Computed values

PBEsol with its own U and V predicts that orthorhombic LuFeO3 in Pnma (on the r2SCAN+U structure) has a spin contribution to the Fe magnetic moment of 3.88 μ_B. As measured, LuFeO3 (P63cm) has an ordered moment of 2.84 μB (for Fe, at 6 K, by neutron diffraction, on a bulk sol-gel sample).

revPBE+D3 predicts that Cs₂SnP₂Se₆ in No. 14 has a calculated electronic band gap of 1.70 eV. Experimentally, it has a band gap of 2.06 eV (monoclinic).

B3LYP predicts that Ba₂GdInSe₅ in No. 36 has a calculated minimum direct energy gap of 2.38 eV. Measurements on it find a band gap of 2.24 eV (diffuse reflectance).

rev-vdW-DF2 predicts that hemimorphite (Zn₄Si₂O₇(OH)₂·H₂O) has a lattice parameter a of 8.467 Å, a cell length b of 10.785 Å and a lattice parameter c of 5.118 Å. When it is measured, a = 8.37, b = 10.722, c = 5.118 Å (orthorhombic hemimorphite, single crystal, single-crystal X-ray diffraction, on the paper's own axes).

LAK gives Cs₂NaBiCl₆ in No. 225 a volume of 31.7 Å^3/atom. In the lab, it shows a volume of 31.87 Å³/atom (298 K, diffraction).

r2SCAN+rVV10, corrected for spin-orbit coupling gives CuAlTe₂ in No. 122 an E_form of -0.39 eV/atom.

HSE06, corrected for spin-orbit coupling gives Tb₄GaSbS₉ in No. 41 (remark: 4f levels left out) a calculated minimum direct energy gap of 3.10 eV. Experiment gives Tb4GaSbS9 (Aea2) a band gap of 2.44 eV (orthorhombic).

r2SCAN+rVV10 predicts that NiNb2O6 in Pbcn has an E_form of -2.60 eV/atom.

LAK predicts that hcp Ho (remark: 4f moments left out) has a spin contribution to the Ho magnetic moment of 0.38 μ_B. In the lab, Ho (P63/mmc) shows an ordered moment of 9.5 μB (hexagonal, for Ho, neutron diffraction).

LDA predicts that BaMnO₃ in No. 186 has a calculated minimum direct energy gap of 1.51 eV.

r2SCAN+rVV10 with independent particles and HSE06's gap, where absorption reaches 1 per μm gives Cs₂HgSn₃Se₈ in No. 19 (structure from r2SCAN with the rVV10 vdW correction) a calculated E_g,opt of 1.95 eV. Experimentally, it has a band gap of 1.96 eV (orthorhombic).

r2SCAN0 gives cubic CrN a calculated minimum direct energy gap of 2.90 eV.

HSE06, corrected for spin-orbit coupling gives Ba2ZnWO6 in Fm-3m an E_form of -2.50 eV/atom.

RPBE gives wurtzite CdSe in P63mc a lattice parameter a of 4.445 Å and a lattice parameter c of 7.254 Å. In the lab, it shows a = 4.309 Å (wurtzite, table headed low temperature).

r2SCAN0 predicts that rock-salt SmTe in No. 225 (4f states included as valence states) has a Debye temperature θ_D of 195 K. Measurements on it find a Debye temperature of 151 K (NaCl type, 298 K, diffraction, X-ray Debye-Waller factors).

CAM-B3LYP predicts that SbSBr in Pnma (on the r2SCAN+rVV10 structure) has a calculated minimum direct energy gap of 5.17 eV. Experiment gives SbSBr (Pnma) a band gap of 2.2 eV (single crystal, photoconductivity spectrum).

RPBE gives spinel ZnGa₂O₄ (remark: the highest polar mode's) an ω_TO(Γ) of 498 cm-1.

r2SCAN gives CsSc(SeO₃)₂ in No. 62 a cohesive energy of 4.56 eV/atom.

revPBE+D3 predicts that AuTeI in No. 14 has an E_form of -0.02 eV/atom.

HSEsol predicts that α-GdC₂ has a spin contribution to the Gd magnetic moment of 6.96 μ_B.

vdW-DF2 gives alpha-NbO₂ in No. 88 a volume of 12.6 Å^3/atom. As measured, NbO2 (I41/a) has a volume of 11.69 Å³/atom (diffraction).

r2SCAN+D4 predicts that β-GaS has a longitudinal sound velocity of 4.08 km/s, a transverse speed of sound of 2.39 km/s and a Debye temperature θ_D of 254 K. As measured, it has a Debye temperature of 215 K (hexagonal).

PBE gives H₃PO₄ in No. 14 a volume of 11.5 Å^3/atom. As measured, it has a volume of 8.77 Å³/atom (295 K, diffraction).

r2SCAN+rVV10, corrected for spin-orbit coupling gives russellite Bi₂WO₆ an E_form of -1.79 eV/atom. Experiment gives it a formation enthalpy of -1441 kJ/mol (oxide-melt solution calorimetry).